HSE06 run on HfSiO4 (I41/amd), +2% biaxial strain in the (001) plane finished: calculated smallest direct gap = 7.279 eV
HSE06 run on rhombohedral Pb₃S₄SeSn₂ (R3m, #160) finished: calculated smallest direct gap = 0.357 eV
PBEsol run on SiO2 (C2), -1.6% biaxial strain in the (010) plane finished: calculated smallest direct gap = 5.738 eV [expt.: unstrained SiO2 (P42/mnm): optical gap = 8.75 eV (single crystal, 290 K, optical absorption threshold)]
PBEsol run on orthorhombic AsPSr₂Zn (Cmc2₁, #36) finished: calculated smallest direct gap = 0.534 eV
evGW@r2SCAN run on tetragonal AgCuSe₄TiZn (I4̄, #82) finished: calculated smallest direct gap = 2.281 eV
TM run on B3 beryllium telluride, +1.5% biaxial strain in the (111) plane finished: calculated smallest direct gap = 3.581 eV [expt.: unstrained BeTe (F-43m): smallest direct gap = 4.1 eV (298 K)]
DD-r2SCANH run on monoclinic lithium peroxide (LiO) (C2/m, #12) finished: calculated smallest direct gap = 7.328 eV [expt.: LiO (P63/mmc): optical gap = 3.0 eV (powder, 295 K, UV/Vis diffuse reflectance)]
B1WC run on trigonal STeW (P3̄m1, #164), +2.4% biaxial strain in the (0001) plane, other dimensions held finished: calculated smallest direct gap = 1.949 eV
B1WC run on trigonal Al₃As₂P (P3m1, #156), on the lattice of Al3PSb2 finished: calculated smallest direct gap = 1.891 eV
PBEsol run on tetragonal Mg₄OSb₂ (I4/mmm, #139) finished: calculated smallest direct gap = 0.817 eV
DD-r2SCANH run on Be2Sn2P3As (C2), +2.4% biaxial strain in the (001) plane finished: calculated smallest direct gap = 1.702 eV
RS-DDH+SOC run on triclinic BiInO₈Ta₂ (P1̄, #2), +1.6% biaxial strain in the (001) plane finished: calculated smallest direct gap = 4.545 eV